ordered Si0.5Ge0.5 [Pmma], superlattice period 4 + 4; r²SCAN; ρ_calc: 3.913 g/cm³; mean nearest-neighbour (NN) spacing: 2.394 Å; unit-cell parameter a: 3.929 Å; unit-cell edge length b: 3.926 Å; unit-cell edge length c: 11.08 Å; average bond length from Ge to its 4 closest atoms: 2.426 Å
TiTaSiGe [Pmm2]; LDA; calculated VBM–CBM gap: 0.00 eV
EuCd2Sb2 [P-3m1]; PBE; magnetic moment: 1.39 μB/atom [experiment: saturation moment per atom 1.4 μB (trigonal, single crystal, in a saturating field, 2 K, isothermal magnetisation)]
B2S2Te, two-dimensional crystal, untwisted bilayer, S over a subsurface S site of the other layer; revPBE+D3(BJ); work function Φ: 3.60 eV
AgCuNiIn [P4/mmm], superlattice period 1 + 1; MACE-MPA-0 (machine-learned potential); stiffness matrix element C44: 69.83 GPa; ν_VRH: 0.376; vL (polycrystal): 3.927 km/s; transverse sound velocity vt of the polycrystalline aggregate: 1.748 km/s; Debye temperature (elastic): 236.5 K
gallium monoselenide (GaSe), two-dimensional crystal, parallel bilayer, Se-on-Se stacking; LDA; ionization potential: 5.81 eV
ordered Cs0.5Rb0.5O [Pmmm], superlattice period 2 + 2; PBEsol; V/N: 23.5 Å³ per atom
PtSSe, two-dimensional crystal, 2L, parallel, top-layer S over bottom-layer Pt; HSE06 (remark: doubtful); ionization potential: 5.42 eV
NbWSe4 [P-6m2]; r2SCAN+rVV10; calculated VBM–CBM gap: 0.00 eV
indium(II) sulfide (InS), two-dimensional crystal, bilayer, 180° twist, S on top of S; PBE+D3(BJ); E_vac − E_CBM: 4.63 eV
Cr2S2Se, two-dimensional crystal, untwisted bilayer, S over a subsurface S site of the other layer; LDA; calculated VBM–CBM gap: 0.00 eV
HfWN2 [P-6m2]; PET-MAD-S 1.6 (machine-learned potential); ΔEf: -0.98 eV per atom
Pb5SnS6 [C2/m]; r²SCAN; V/N: 26.3 Å³ per atom
NaAgCl2 [Pmmm], superlattice period 3 + 3; PBEsol; average electron effective mass: 0.35 mₑ
SnPtS2SeTe [Pm], superlattice period 1 + 1; LAK (remark: doubtful: it includes the strain energy of another functional's geometry); ΔEf: -0.35 eV per atom
Ge2SbScSe5, two-dimensional crystal, untwisted bilayer, Se over a subsurface Se site of the other layer; HSE03 (remark: doubtful: the step to a band edge, which was taken from another method's bands, may not hold here); work function Φ: 4.06 eV
B4AsPSb2 [R3m], superlattice period 2 + 2; PET-OMAD-S (machine-learned potential); ΔEf: 0.17 eV per atom
PdIrCo4Pt2 [P2/m], superlattice period 1 + 1; PBE (remark: doubtful: it includes the strain energy of another functional's geometry); ΔEf: 0.04 eV per atom
Mn2AsP [Pmc21], 1 + 1 superlattice; PBEsol; ρ_calc: 7.123 g/cm³; mean nearest-neighbour (NN) spacing: 2.280 Å; unit-cell parameter a: 3.238 Å; unit-cell edge length b: 5.896 Å; unit-cell edge length c: 5.269 Å; average bond length from P to its 8 closest atoms: 2.458 Å
cubic barium lead oxide [Pm-3m]; PBE; V/N: 16.5 Å³ per atom [experiment: BaPbO3 (C2/m): volume 15.47 Å³/atom (diffraction)]
MoWGe2Si2 [P4mm], superlattice period 2 + 2; PBE; ρ_calc: 9.174 g/cm³; mean nearest-neighbour (NN) spacing: 2.642 Å; unit-cell parameter a: 3.283 Å; unit-cell edge length c: 16.16 Å; average bond length from Mo to its 10 closest atoms: 2.678 Å; average bond length from W to its 10 closest atoms: 2.683 Å
InAlP2 [Pmc21]; LDA; V/N: 22.3 Å³ per atom
stannic sulfide (SnS2), two-dimensional crystal, 180°-twisted bilayer, S-on-Sn stacking; PBE+D3(BJ); E_vac − E_CBM: 5.34 eV
HgGeSe2, sheet, two layers, turned 180°, Se over Se; HSE06 (remark: doubtful: the smearing may have much effect on the result); calculated smallest valence-to-conduction band gap at the same k-point: 0.319 eV
NaCl-type aluminum monophosphide; LDA; calculated VBM–CBM gap: 0.00 eV [experiment: AlP (phase not stated): band gap 2.5 eV (rounded value)]
BiAsSe2Te, two-dimensional crystal, 180°-twisted bilayer, Te-on-Bi stacking; HSEsol (remark: doubtful); ionization potential: 6.07 eV
ZrAlFe4 [Pmma], superlattice period 2 + 2; PBEsol; ΔEf: -0.28 eV per atom
Mn2Fe2CoNi [P4mm], superlattice period 1 + 1; PBEsol; V/N: 11.0 Å³ per atom
Pb3CdS4 [R-3m]; PET-OMat-S (machine-learned potential); ΔEf: -0.53 eV per atom
BaSrZnMoO6 [F-43m], 1 + 1 superlattice; PET-OMAD-S+D3(BJ) (machine-learned potential); V/N: 12.5 Å³ per atom
molybdenum(IV) telluride (MoTe2), two-dimensional crystal; rev-vdW-DF2; E_vac − E_CBM: 3.96 eV
Pd2Fe2CoPtNi2 [Pmmm], 2 + 2 superlattice; PBE; magnetic moment: 1.28 μB/atom